Relaxed structures from a DFT study of Co on La's site in La2O3 (P-3m1)

They can include metastable forms and reference structures, such as a clean host or a free molecule. Learned potentials proposed many of the starting structures, and made any amorphous part.

A periodic cell (CoLa23O36, atomic moments summing to 3.8 μB), relaxed in r2SCAN with forces of up to 0.20 eV/Å left:
60
Lattice="7.8705 0 -6.1266 -3.9353 6.8161 -6.1266 3.9353 6.8161 6.1266" pbc="T T T"
O 5.924 5.762 -8.382
O 1.901 5.778 -8.315
O 3.918 9.079 -8.04
La 3.929 4.558 -7.643
La 5.893 7.92 -7.554
La 1.927 7.964 -7.514
O 5.664 3.635 -6.262
O 1.988 3.428 -6.167
O 7.83 6.648 -6.068
O 3.945 6.753 -6.115
O -0.103 6.939 -6.084
O 5.935 10.277 -6.111
La 3.997 2.298 -4.659
La 5.938 5.587 -4.613
La 1.962 5.668 -4.59
La -2.031 5.762 -4.641
La -0.107 9.106 -4.595
La 3.935 9.086 -4.628
La 7.891 9.084 -4.598
La 5.96 12.539 -4.616
O 6.268 1.348 -4.004
O 7.915 4.139 -3.989
O -0.048 4.552 -4.01
O 5.9 7.933 -4.011
O 1.955 7.967 -4.002
O -2.301 8.146 -3.978
O 3.945 11.359 -4.002
Co 7.826 2.263 -3.877
O 3.928 4.541 -3.939
O 7.884 11.351 -3.945
O 4.006 2.203 -2.275
O 9.761 5.664 -2.254
O -0.001 2.275 -2.175
O 1.925 5.694 -2.197
O 6.032 5.684 -2.188
O -0.046 8.985 -2.16
O 7.881 9.043 -2.205
O 3.943 9.089 -2.2
O 2.004 12.536 -2.198
La 1.978 7.944 -1.552
La 5.912 7.952 -1.562
La 3.921 11.365 -1.553
La 1.988 1.192 -1.517
La -0.045 4.538 -1.519
La 3.959 4.54 -1.513
La 9.867 7.919 -1.517
La -0.001 11.35 -1.51
La 7.909 4.552 -1.423
O 2.298 3.494 -0.148
O 3.97 6.796 -0.056
O 1.952 10.214 -0.058
O -0.081 13.315 -0.134
O 5.84 3.423 0.004
O 8.039 6.864 0.065
La 1.946 5.593 1.483
La 5.892 5.695 1.529
La 3.93 9.093 1.486
O 1.989 7.909 2.115
O 5.921 7.995 2.12
O 3.941 4.554 2.191

A periodic cell (CoLa23O36, charge +2), relaxed in r2SCAN with forces of up to 0.12 eV/Å left:
60
Lattice="7.8705 0 -6.1266 -3.9353 6.8161 -6.1266 3.9353 6.8161 6.1266" pbc="T T T"
O 5.917 5.822 -8.472
O 1.909 5.817 -8.308
O 3.936 9.089 -8.217
La 3.94 4.579 -7.651
La 5.93 7.878 -7.451
La 1.892 7.966 -7.449
O 5.689 3.732 -6.256
O 7.691 13.281 -6.261
O 2.068 3.436 -6.115
O 7.774 6.653 -6.073
O 4.002 6.839 -6.116
O -0.094 6.979 -6.074
O 1.956 10.152 -6.118
O 5.851 10.268 -6.116
La 3.957 2.362 -4.723
La -2.056 5.651 -4.724
La 5.899 5.619 -4.615
La 1.938 5.66 -4.566
La -0.049 9.119 -4.615
La 7.902 9.071 -4.57
La 5.959 12.523 -4.615
La 3.937 9.087 -4.543
O 6.406 1.453 -4.063
O 7.892 3.946 -4.073
O -2.499 8.226 -4.072
O -0.064 4.545 -4.035
O 3.947 11.366 -3.951
O 3.919 4.572 -3.931
O 5.906 7.939 -3.95
O 1.96 7.954 -3.95
O 7.857 11.33 -3.933
Co 7.87 2.271 -3.829
O 9.708 5.619 -2.351
O 4.053 2.19 -2.344
O 0 2.273 -2.198
O 1.907 5.676 -2.165
O 6.055 5.662 -2.181
O -0.087 8.964 -2.183
O 7.908 9.04 -2.169
O 1.997 12.553 -2.171
O 3.94 9.089 -2.094
La 2.006 1.227 -1.535
La -0.099 4.531 -1.533
La 3.965 4.526 -1.524
La 1.953 7.923 -1.531
La 9.899 7.873 -1.536
La 5.941 7.952 -1.532
La -0.029 11.344 -1.527
La 3.92 11.391 -1.532
La 7.925 4.602 -1.323
O 2.361 3.431 -0.125
O 3.917 6.717 0.009
O 1.896 10.293 0.006
O 8.06 6.817 0.052
La 2.039 5.618 1.4
La 3.937 9.089 1.466
La 5.907 5.718 1.557
O 1.999 7.897 2.089
O 5.936 8.009 2.092
O 3.973 4.545 2.191

A periodic cell (CoLa23O36, charge +2, atomic moments summing to 1.9 μB), relaxed in r2SCAN with forces of up to 0.12 eV/Å left:
60
Lattice="7.8705 0 -6.1266 -3.9353 6.8161 -6.1266 3.9353 6.8161 6.1266" pbc="T T T"
O 5.905 5.847 -8.491
O 1.909 5.83 -8.337
O 3.93 9.019 -8.233
La 3.931 4.594 -7.665
La 1.862 7.969 -7.467
La 5.954 7.889 -7.437
O 5.686 3.745 -6.28
O 7.725 13.324 -6.238
O 2.048 3.466 -6.125
O 7.763 6.648 -6.083
O 4.007 6.833 -6.109
O -0.068 6.976 -6.074
O 1.979 10.145 -6.129
O 5.839 10.239 -6.136
La 3.929 2.365 -4.711
La -2.047 5.659 -4.729
La 5.91 5.596 -4.614
La 1.941 5.665 -4.567
La -0.012 9.123 -4.595
La 7.905 9.072 -4.567
La 5.943 12.532 -4.632
La 3.946 9.074 -4.547
O 6.283 1.501 -4.075
O 7.906 3.919 -4.058
O -2.395 8.344 -4.101
O -0.064 4.548 -4.027
O 7.849 11.338 -3.953
O 3.952 11.36 -3.953
Co 7.849 2.183 -3.856
O 3.918 4.575 -3.925
O 1.977 7.949 -3.933
O 5.917 7.927 -3.947
O 4.009 2.204 -2.32
O 9.729 5.62 -2.32
O -0.012 2.275 -2.195
O 6.052 5.647 -2.181
O 1.907 5.669 -2.16
O -0.051 8.979 -2.157
O 7.903 9.052 -2.17
O 2.001 12.555 -2.16
O 3.951 9.085 -2.092
La 1.982 1.223 -1.519
La -0.107 4.54 -1.542
La 3.962 4.533 -1.519
La 1.976 7.913 -1.513
La 5.945 7.937 -1.533
La 9.883 7.884 -1.533
La -0.011 11.35 -1.517
La 3.931 11.383 -1.535
La 7.922 4.558 -1.364
O 2.356 3.445 -0.104
O 3.923 6.706 -0.004
O 8.036 6.808 0.047
O 1.91 10.298 0.019
La 2.023 5.587 1.431
La 3.926 9.092 1.468
La 5.915 5.719 1.552
O 1.99 7.885 2.089
O 5.918 8.005 2.099
O 3.981 4.55 2.203

A periodic cell (CoLa23O36, charge +2, atomic moments summing to 3.9 μB), relaxed in r2SCAN with forces of up to 0.16 eV/Å left:
60
Lattice="7.8705 0 -6.1266 -3.9353 6.8161 -6.1266 3.9353 6.8161 6.1266" pbc="T T T"
O 5.927 5.797 -8.419
O 1.913 5.805 -8.32
O 3.941 9.099 -8.117
La 3.927 4.573 -7.653
La 5.911 7.89 -7.488
La 1.923 7.972 -7.487
O 5.674 3.665 -6.285
O 7.759 13.311 -6.292
O 2.036 3.456 -6.14
O 7.806 6.691 -6.077
O 3.984 6.785 -6.111
O -0.075 6.942 -6.08
O 1.923 10.196 -6.113
O 5.907 10.284 -6.109
La 3.993 2.312 -4.673
La -2.019 5.69 -4.668
La 5.922 5.61 -4.615
La 1.947 5.668 -4.576
La -0.07 9.094 -4.614
La 3.933 9.091 -4.556
La 7.891 9.081 -4.586
La 5.942 12.543 -4.606
O 6.335 1.381 -4.103
O 7.896 4.046 -4.111
O -2.412 8.164 -4.107
O -0.049 4.539 -4.012
O 5.894 7.931 -3.971
O 1.954 7.969 -3.964
O 3.946 11.364 -3.965
O 3.932 4.556 -3.926
O 7.859 11.356 -3.936
Co 7.875 2.275 -3.836
O 4.04 2.195 -2.298
O 9.736 5.641 -2.293
O 0.006 2.267 -2.173
O 1.924 5.683 -2.174
O 6.04 5.657 -2.191
O -0.086 8.993 -2.177
O 7.891 9.051 -2.183
O 1.983 12.537 -2.179
O 3.937 9.088 -2.117
La 2.002 1.193 -1.531
La -0.062 4.528 -1.516
La 3.968 4.539 -1.523
La 1.958 7.929 -1.535
La 5.929 7.944 -1.541
La 9.869 7.913 -1.533
La -0.021 11.337 -1.527
La 3.92 11.386 -1.535
La 7.914 4.586 -1.347
O 2.318 3.475 -0.153
O 3.941 6.731 -0.018
O 8.014 6.818 0.04
O 1.9 10.273 -0.011
La 1.976 5.619 1.458
La 5.899 5.703 1.546
La 3.941 9.091 1.49
O 1.995 7.912 2.105
O 5.934 7.998 2.104
O 3.944 4.533 2.204

A periodic cell (CoLa23O36, charge +4, atomic moments summing to 2 μB), relaxed in r2SCAN with forces of up to 0.19 eV/Å left:
60
Lattice="7.8705 0 -6.1266 -3.9353 6.8161 -6.1266 3.9353 6.8161 6.1266" pbc="T T T"
O 1.913 5.857 -8.352
O 3.88 9.049 -8.443
O 5.893 5.685 -8.344
La 3.831 4.604 -7.702
La 5.87 7.84 -7.496
La 1.93 7.958 -7.305
O 5.655 3.532 -6.288
O 2.052 3.469 -6.089
O 7.741 6.709 -6.075
O 3.959 6.838 -6.149
O -0.022 6.931 -6.062
O 2.027 10.194 -6.134
O 5.741 10.309 -6.061
O 7.733 0.236 -6.02
O 7.127 1.212 -5.156
La 3.859 2.347 -4.718
La -1.97 5.603 -4.6
La 5.878 5.671 -4.608
La -0.042 9.094 -4.558
La 7.833 9.08 -4.608
La 5.789 12.463 -4.597
La 1.949 5.654 -4.509
La 3.906 9.129 -4.48
O 7.812 4.004 -4.301
Co 8.238 2.343 -4.057
O 7.796 11.402 -4.021
O -0.034 4.533 -3.946
O 3.932 4.567 -3.921
O 5.848 7.94 -3.941
O -2.236 8.028 -3.949
O 1.944 7.964 -3.911
O 3.863 11.401 -3.836
O 4.163 2.149 -2.368
O -0.029 2.255 -2.183
O 9.742 5.633 -2.234
O 6.039 5.664 -2.203
O 7.82 9.114 -2.212
O 1.945 5.655 -2.095
O -0.1 9.025 -2.094
O 3.908 9.112 -2.033
O 1.848 12.579 -2.013
La 9.776 7.973 -1.573
La 2.037 1.268 -1.531
La -0.023 4.499 -1.457
La 3.993 4.506 -1.514
La 1.941 7.917 -1.472
La 5.889 7.949 -1.52
La -0.064 11.277 -1.512
La 7.865 4.531 -1.387
La 3.865 11.419 -1.443
O 2.328 3.366 -0.109
O 1.9 10.292 0.042
O 3.932 6.687 0.068
O 8.001 6.844 0.115
La 2.018 5.647 1.453
La 3.903 9.082 1.502
La 5.839 5.732 1.6
O 1.929 7.913 2.102
O 5.906 8.013 2.143
O 3.936 4.511 2.252

A periodic cell (CoLa23O36, charge -2, atomic moments summing to 2 μB), relaxed in r2SCAN with forces of up to 0.20 eV/Å left:
60
Lattice="7.8705 0 -6.1266 -3.9353 6.8161 -6.1266 3.9353 6.8161 6.1266" pbc="T T T"
O 1.949 5.637 -8.315
O 5.933 5.732 -8.328
O 3.901 9.06 -7.888
La 1.911 7.909 -7.721
La 5.929 7.969 -7.655
La 3.959 4.525 -7.648
O 5.675 3.538 -6.297
O 3.938 6.644 -6.064
O -0.049 6.784 -6.122
O 6.05 10.203 -6.127
La 5.868 5.587 -4.655
La 1.939 5.663 -4.656
La 3.939 9.044 -4.745
La -0.026 9.153 -4.663
La 3.939 2.231 -4.608
La -1.978 5.728 -4.623
La 7.885 9.057 -4.632
La 5.97 12.504 -4.64
O 1.967 7.957 -4.062
O 3.974 11.32 -4.068
Co 8.597 2.694 -4.009
O 7.85 4.425 -3.966
O 5.895 7.912 -4.039
O -2.064 8.013 -4.01
O 7.921 11.332 -3.955
O 5.782 1.052 -3.946
O -0.036 4.515 -3.945
O 3.889 4.499 -3.949
O 3.935 9.06 -2.292
O 3.891 2.242 -2.151
O 1.919 5.698 -2.238
O 5.909 5.67 -2.223
O 9.778 5.704 -2.154
O 0.03 9.031 -2.231
O 7.847 9.034 -2.207
O 2.026 12.48 -2.213
O -0.011 2.262 -2.123
La 1.986 7.938 -1.565
La 5.887 7.931 -1.557
La 3.934 11.305 -1.563
La -0.009 4.515 -1.453
La 3.896 4.541 -1.516
La 7.849 4.552 -1.513
La -0.011 11.352 -1.523
La 1.914 1.103 -1.443
La 9.843 7.97 -1.44
O 0.038 13.346 -0.163
O 2.129 3.578 -0.105
O 3.925 6.848 -0.059
O 2.018 10.15 -0.054
O 5.769 3.511 0.045
O 0.042 6.772 0.009
O 7.806 6.833 -0.038
O 5.81 10.176 -0.03
La 1.944 5.643 1.525
La 5.92 5.677 1.491
La 3.927 9.078 1.514
O 3.945 4.596 2.191
O 1.983 7.941 2.209
O 5.877 7.95 2.2

A periodic cell (CoLa23O36, charge -4), relaxed in r2SCAN:
60
Lattice="7.8705 0 -6.1266 -3.9353 6.8161 -6.1266 3.9353 6.8161 6.1266" pbc="T T T"
O 1.965 5.581 -8.367
O 5.936 5.793 -8.351
La 5.81 8.16 -7.903
La 3.984 4.528 -7.687
La 1.841 7.811 -7.636
O 3.748 8.975 -7.137
O 5.62 3.494 -6.295
O 0.05 6.638 -6.201
O 6.133 10.271 -6.131
O 3.866 6.377 -6.028
La 3.95 9.077 -4.756
La 5.87 5.58 -4.691
La 1.983 5.65 -4.656
La 7.891 9.042 -4.701
La 5.992 12.516 -4.665
La 3.964 2.234 -4.555
La -1.931 5.709 -4.647
La -0.045 9.292 -4.645
O -2.011 7.985 -4.227
O 5.893 7.909 -4.108
O 1.966 7.99 -4.118
O 3.986 11.348 -4.084
O 7.807 4.34 -4.005
O 7.955 11.348 -4.014
O 5.792 1.042 -3.853
Co 8.917 2.823 -3.94
O -0.018 4.514 -3.914
O 3.933 4.473 -3.881
O 5.954 5.701 -2.277
O 1.945 5.751 -2.265
O 3.952 9.061 -2.261
O 7.842 9.05 -2.293
O 0.097 9.069 -2.207
O 2.038 12.517 -2.167
O -0.008 2.307 -2.088
O 9.711 5.768 -2.098
O 3.895 2.231 -2.041
La 7.853 4.424 -1.636
La 5.919 7.935 -1.578
La 2 7.956 -1.568
La 3.935 11.31 -1.561
La 0.037 4.587 -1.459
La 3.93 4.585 -1.494
La -0.059 11.399 -1.541
La 1.883 1.138 -1.379
La 9.829 8.013 -1.444
O 2.109 3.694 -0.191
O -0.015 13.398 -0.189
O 4.032 6.904 -0.082
O 0.179 6.732 0.045
O 7.795 7.003 0.027
O 2.068 10.146 -0.027
O 5.826 10.173 -0.011
O 5.625 3.732 0.095
La 5.948 5.74 1.489
La 3.942 9.083 1.525
La 1.902 5.604 1.562
O 3.985 4.728 2.226
O 2.01 7.963 2.213
O 5.879 8.005 2.289

A periodic cell (CoLa23O36, charge -4, atomic moments summing to 1.7 μB), relaxed in r2SCAN with forces of up to 0.10 eV/Å left:
60
Lattice="7.8705 0 -6.1266 -3.9353 6.8161 -6.1266 3.9353 6.8161 6.1266" pbc="T T T"
O 1.91 5.528 -8.333
O 6.047 5.781 -8.345
La 5.744 8.082 -7.855
La 1.926 7.819 -7.76
La 4.017 4.588 -7.71
O 3.741 9.105 -7.132
O 5.649 3.527 -6.293
O 0.039 6.689 -6.196
O 6.152 10.259 -6.092
O 3.927 6.459 -6.044
La 3.98 9.073 -4.756
La 5.867 5.568 -4.695
La 1.955 5.663 -4.702
La 7.894 9.02 -4.673
La 0.034 9.252 -4.674
La 3.889 2.26 -4.601
La -1.978 5.754 -4.622
La 6.043 12.495 -4.623
O -1.988 8.074 -4.296
O 5.902 7.899 -4.085
O 1.978 7.995 -4.131
O 3.965 11.34 -4.086
O 5.654 1.017 -3.96
Co 8.704 2.706 -3.971
O -0.027 4.504 -3.964
O 8.002 11.264 -4
O 7.804 4.313 -3.924
O 3.901 4.488 -3.929
O 5.925 5.703 -2.286
O 1.927 5.751 -2.309
O 3.933 9.049 -2.259
O 0.036 9.019 -2.246
O 7.848 9.045 -2.244
O 2.016 12.505 -2.158
O 3.892 2.246 -2.082
O 0 2.275 -2.075
O 9.735 5.747 -2.098
La 5.908 7.942 -1.573
La 1.979 7.952 -1.582
La 0.053 4.559 -1.475
La 3.912 4.587 -1.521
La 7.826 4.552 -1.506
La -0.052 11.35 -1.501
La 3.908 11.295 -1.549
La 1.928 1.119 -1.384
La 9.825 8.008 -1.416
O 2.132 3.731 -0.166
O 3.966 6.883 -0.055
O 7.716 6.899 -0.072
O 2.012 10.089 -0.077
O 0.002 13.347 -0.141
O 5.803 10.142 0.013
O 5.585 3.767 0.101
O 0.171 6.671 0.099
La 5.913 5.721 1.517
La 3.922 9.075 1.525
La 1.906 5.622 1.573
O 2.006 7.938 2.244
O 3.937 4.66 2.259
O 5.856 7.987 2.276

A periodic cell (CoLa23O36, charge -3, atomic moments summing to 1.2 μB), relaxed in r2SCAN:
60
Lattice="7.8705 0 -6.1266 -3.9353 6.8161 -6.1266 3.9353 6.8161 6.1266" pbc="T T T"
O 5.947 5.798 -8.353
O 1.965 5.608 -8.347
La 5.858 8.094 -7.791
La 3.986 4.53 -7.673
La 1.86 7.85 -7.661
O 3.786 9.016 -7.186
O 5.65 3.51 -6.297
O 0.023 6.699 -6.184
O 6.156 10.266 -6.116
O 3.913 6.427 -6.03
La 3.967 9.073 -4.76
La 5.863 5.58 -4.683
La 1.983 5.655 -4.67
La 7.899 9.062 -4.668
La 0.006 9.246 -4.657
La 3.962 2.234 -4.575
La -1.943 5.718 -4.643
La 5.991 12.524 -4.649
O -2.045 8.031 -4.185
O 5.903 7.913 -4.092
O 1.974 7.996 -4.122
O 3.985 11.344 -4.087
Co 8.711 2.723 -3.954
O 7.82 4.341 -3.981
O 7.957 11.357 -3.987
O 5.805 1.062 -3.873
O -0.021 4.524 -3.936
O 3.921 4.473 -3.901
O 5.953 5.697 -2.262
O 1.94 5.759 -2.281
O 7.854 9.045 -2.263
O 3.953 9.065 -2.258
O 0.067 9.048 -2.238
O 2.033 12.508 -2.188
O 3.895 2.235 -2.074
O 0.003 2.302 -2.104
O 9.737 5.752 -2.133
La 7.86 4.497 -1.562
La 5.92 7.938 -1.574
La 2.004 7.96 -1.572
La 3.938 11.317 -1.566
La 0.04 4.574 -1.467
La 3.917 4.581 -1.504
La -0.039 11.385 -1.527
La 1.899 1.129 -1.407
La 9.849 8.008 -1.439
O 2.124 3.712 -0.174
O 0.002 13.39 -0.183
O 3.989 6.889 -0.066
O 0.143 6.742 0.044
O 7.809 6.924 -0.003
O 2.042 10.162 -0.043
O 5.834 10.177 -0.019
O 5.62 3.687 0.101
La 1.911 5.646 1.546
La 5.924 5.717 1.496
La 3.948 9.09 1.516
O 3.938 4.663 2.225
O 2.014 7.96 2.209
O 5.884 7.99 2.254

A periodic cell (CoLa23O36, charge -1, atomic moments summing to 2.9 μB), relaxed in r2SCAN with forces of up to 0.18 eV/Å left:
60
Lattice="7.8705 0 -6.1266 -3.9353 6.8161 -6.1266 3.9353 6.8161 6.1266" pbc="T T T"
O 1.903 5.737 -8.319
O 5.942 5.74 -8.342
O 3.937 9.085 -7.802
La 3.935 4.538 -7.64
La 1.925 7.943 -7.586
La 5.932 7.918 -7.579
O 5.652 3.562 -6.277
O 3.932 6.635 -6.091
O 7.857 6.653 -6.078
O -0.133 6.907 -6.081
O 6.059 10.315 -6.089
La 3.939 9.09 -4.712
La 4.049 2.249 -4.614
La 5.916 5.575 -4.624
La 1.972 5.659 -4.619
La -2.002 5.785 -4.612
La -0.095 9.125 -4.62
La 7.886 9.1 -4.62
La 5.988 12.562 -4.622
O 5.889 7.934 -4.062
O 1.962 7.974 -4.062
O 3.959 11.356 -4.062
O -0.037 4.544 -3.993
O 6.179 1.292 -3.923
O 7.871 4.229 -3.924
O 3.92 4.507 -3.94
O -2.234 8.108 -3.921
O 7.912 11.364 -3.94
Co 7.873 2.269 -3.803
O 3.936 9.088 -2.282
O 3.969 2.209 -2.217
O -0.001 2.272 -2.17
O 1.928 5.714 -2.225
O 5.987 5.707 -2.193
O 9.769 5.681 -2.217
O -0.016 9.005 -2.188
O 7.864 9.036 -2.229
O 2.018 12.518 -2.227
La 1.997 7.958 -1.571
La 5.887 7.973 -1.572
La 3.926 11.335 -1.574
La 1.96 1.158 -1.507
La -0.009 4.526 -1.505
La 3.932 4.545 -1.516
La 7.885 4.582 -1.458
La 9.858 7.951 -1.504
La 0.007 11.366 -1.513
O 2.229 3.544 -0.15
O 3.976 6.862 -0.09
O 1.991 10.174 -0.088
O 5.851 10.229 -0.088
O -0.01 13.338 -0.147
O 5.753 3.501 0.033
O 8.019 6.887 0.048
La 1.891 5.595 1.516
La 5.887 5.687 1.507
La 3.937 9.085 1.49
O 1.985 7.915 2.131
O 5.926 7.984 2.133
O 3.911 4.574 2.185

A periodic cell (CoLa23O36, charge +1, atomic moments summing to 4.7 μB), relaxed in r2SCAN with forces of up to 0.18 eV/Å left:
60
Lattice="7.8705 0 -6.1266 -3.9353 6.8161 -6.1266 3.9353 6.8161 6.1266" pbc="T T T"
O 5.924 5.795 -8.433
O 1.905 5.802 -8.315
O 3.936 9.085 -8.084
La 3.936 4.568 -7.636
La 5.927 7.885 -7.482
La 1.898 7.967 -7.486
O 5.692 3.677 -6.266
O 7.75 13.307 -6.266
O 2.025 3.437 -6.148
O 7.789 6.67 -6.084
O 3.984 6.771 -6.109
O -0.086 6.956 -6.09
O 5.916 10.278 -6.109
La 3.988 2.325 -4.686
La -2.041 5.698 -4.688
La 5.912 5.598 -4.617
La 1.952 5.66 -4.585
La -0.075 9.119 -4.621
La 3.937 9.086 -4.592
La 7.9 9.082 -4.585
La 5.971 12.545 -4.619
O -2.407 8.176 -4.052
O 6.318 1.399 -4.047
O 7.891 4.051 -4.04
O -0.056 4.545 -4.025
O 5.902 7.937 -3.979
O 1.96 7.962 -3.981
O 3.949 11.362 -3.985
O 3.921 4.55 -3.93
O 7.876 11.343 -3.929
Co 7.871 2.27 -3.809
O 4.023 2.197 -2.306
O 9.729 5.643 -2.302
O 0.002 2.275 -2.194
O 1.914 5.688 -2.184
O 6.045 5.673 -2.183
O -0.074 8.97 -2.189
O 7.897 9.042 -2.183
O 3.938 9.089 -2.154
O 2 12.542 -2.187
La 1.99 1.207 -1.521
La -0.071 4.53 -1.521
La 3.958 4.536 -1.513
La 1.964 7.935 -1.539
La 9.89 7.901 -1.52
La 5.926 7.959 -1.541
La -0.019 11.345 -1.511
La 3.921 11.375 -1.545
La 7.919 4.593 -1.357
O 2.313 3.468 -0.135
O 5.839 3.383 0.017
O 3.938 6.755 -0.025
O 8.041 6.82 0.041
O 1.915 10.256 -0.027
La 1.989 5.607 1.442
La 5.894 5.705 1.541
La 3.937 9.087 1.47
O 1.995 7.902 2.104
O 5.933 8 2.105
O 3.95 4.551 2.197

A periodic cell (CoLa23O36, charge +3, atomic moments summing to 2.9 μB), relaxed in r2SCAN with forces of up to 0.32 eV/Å left:
60
Lattice="7.8705 0 -6.1266 -3.9353 6.8161 -6.1266 3.9353 6.8161 6.1266" pbc="T T T"
O 3.87 9.027 -8.455
O 5.891 5.719 -8.369
O 1.872 5.881 -8.395
La 3.86 4.592 -7.681
La 5.865 7.847 -7.49
La 1.908 7.946 -7.314
O 5.538 3.631 -6.24
O 3.94 6.858 -6.154
O 7.815 0.144 -6.061
O 2.03 3.49 -6.072
O 7.734 6.71 -6.073
O -0.019 6.936 -6.058
O 2.037 10.19 -6.139
O 5.731 10.303 -6.064
O 7.165 1.165 -5.201
La 3.883 2.397 -4.756
La -1.991 5.62 -4.611
La 5.868 5.605 -4.627
La 7.828 9.061 -4.602
La 5.8 12.462 -4.614
La 1.927 5.654 -4.49
La -0.058 9.095 -4.534
La 3.906 9.112 -4.493
O 7.871 4.008 -4.278
Co 8.198 2.306 -4.062
O 7.804 11.378 -4.038
O -0.05 4.536 -3.934
O 3.901 4.594 -3.882
O 5.848 7.92 -3.945
O -2.221 8.025 -3.946
O 1.934 7.962 -3.888
O 3.873 11.386 -3.855
O 4.161 2.171 -2.386
O -0.026 2.269 -2.173
O 6.044 5.653 -2.2
O 9.764 5.655 -2.223
O 7.815 9.076 -2.214
O 1.907 5.661 -2.068
O -0.099 9.05 -2.063
O 3.92 9.097 -2.04
O 1.883 12.581 -2.043
La 2.043 1.273 -1.54
La 3.984 4.509 -1.498
La 1.935 7.928 -1.459
La 5.892 7.927 -1.531
La 9.796 7.998 -1.529
La -0.044 11.314 -1.488
La 3.881 11.415 -1.46
La -0.082 4.504 -1.436
La 7.879 4.518 -1.417
O 2.369 3.336 -0.102
O 1.917 10.288 0.017
O 3.924 6.691 0.077
O 8.005 6.846 0.106
La 2.028 5.65 1.47
La 3.905 9.093 1.507
La 5.858 5.741 1.596
O 1.934 7.913 2.103
O 5.905 8.021 2.133
O 3.943 4.523 2.268

A periodic cell (CoLa23O36, charge +4, atomic moments summing to 2 μB), relaxed in r2SCAN with forces of up to 0.50 eV/Å left:
60
Lattice="7.8705 0 -6.1266 -3.9353 6.8161 -6.1266 3.9353 6.8161 6.1266" pbc="T T T"
O 3.882 9.005 -8.694
O 1.887 5.851 -8.433
O 5.854 5.667 -8.33
La 3.838 4.581 -7.69
La 5.837 7.851 -7.57
La 1.953 7.94 -7.396
O 5.583 3.557 -6.215
O 3.902 6.899 -6.179
O 2.077 10.111 -6.165
O 7.721 6.752 -6.065
O 0.073 6.875 -6.059
O 5.72 10.216 -6.116
O 7.816 0.224 -5.975
O 2.059 3.499 -6.033
O 7.34 1.329 -5.228
La 3.859 2.401 -4.666
La -1.976 5.59 -4.581
La 5.911 5.652 -4.591
La 7.803 9.062 -4.615
La 5.774 12.411 -4.647
La 1.933 5.628 -4.457
La 0.014 8.989 -4.51
La 3.901 9.079 -4.479
Co 8.504 2.499 -4.273
O 7.888 4.218 -4.102
O 7.793 11.382 -4.057
O -2.111 7.961 -3.958
O -0.043 4.53 -3.891
O 5.841 7.909 -3.903
O 3.852 11.371 -3.876
O 3.957 4.63 -3.827
O 1.954 7.894 -3.792
O -0.041 2.243 -2.158
O 4.023 2.256 -2.208
O 7.803 9.111 -2.222
O 6.049 5.667 -2.109
O 9.815 5.662 -2.148
O -0.063 9.009 -2.1
O 3.921 9.112 -2.006
O 1.857 12.576 -2.042
O 1.942 5.53 -1.911
La 1.976 1.21 -1.522
La 7.895 4.398 -1.526
La 4.076 4.576 -1.481
La 5.887 7.967 -1.488
La 9.742 8.013 -1.53
La -0.019 11.238 -1.528
La 3.877 11.416 -1.465
La -0.134 4.48 -1.399
La 1.959 7.89 -1.396
O 1.912 10.276 0.016
O 3.964 6.731 0.078
O 8.083 7.008 0.222
O 1.682 3.096 0.434
La 1.999 5.669 1.531
La 3.892 9.093 1.539
La 5.86 5.746 1.585
O 1.912 7.913 2.117
O 3.945 4.466 2.173
O 5.9 8.011 2.177

A periodic cell (CoLa23O36, charge +4, atomic moments summing to 3.8 μB), relaxed in r2SCAN with forces of up to 0.18 eV/Å left:
60
Lattice="7.8705 0 -6.1266 -3.9353 6.8161 -6.1266 3.9353 6.8161 6.1266" pbc="T T T"
O 3.882 8.996 -8.711
O 5.848 5.723 -8.369
O 1.852 5.865 -8.444
La 3.844 4.599 -7.686
La 5.843 7.877 -7.52
La 1.954 7.943 -7.412
O 5.535 3.654 -6.209
O 3.902 6.925 -6.178
O 7.711 6.743 -6.06
O 2.055 10.097 -6.144
O 5.712 10.21 -6.127
O 7.831 0.115 -6.045
O 2.053 3.51 -6.012
O 0.072 6.908 -6.042
O 7.249 1.175 -5.256
La 3.866 2.419 -4.696
La 5.779 12.424 -4.652
La -1.997 5.603 -4.61
La 5.904 5.62 -4.594
La 7.815 9.059 -4.594
La 0.08 9.011 -4.508
La 3.913 9.064 -4.485
La 1.925 5.616 -4.449
Co 8.518 2.475 -4.287
O 7.916 4.173 -4.104
O 7.789 11.373 -4.061
O -0.065 4.546 -3.885
O 5.855 7.899 -3.896
O -2.088 8.026 -3.929
O 3.86 11.355 -3.886
O 3.944 4.637 -3.812
O 1.969 7.885 -3.777
O 4.021 2.257 -2.222
O 9.793 5.66 -2.166
O 7.812 9.103 -2.204
O -0.029 2.264 -2.145
O 6.044 5.641 -2.109
O -0.049 9.03 -2.09
O 1.875 12.571 -2.065
O 3.932 9.1 -2.002
O 1.93 5.536 -1.905
La 1.983 1.2 -1.54
La 7.905 4.401 -1.508
La 4.059 4.565 -1.477
La 5.904 7.948 -1.486
La 9.767 8.02 -1.484
La -0.029 11.271 -1.519
La 3.887 11.406 -1.475
La -0.167 4.507 -1.409
La 1.962 7.888 -1.386
O 1.93 10.31 0.037
O 3.958 6.722 0.074
O 8.055 6.983 0.21
O 1.679 3.04 0.454
La 2.008 5.706 1.535
La 3.909 9.11 1.535
La 5.878 5.747 1.572
O 1.931 7.928 2.127
O 3.935 4.485 2.175
O 5.898 8.006 2.174
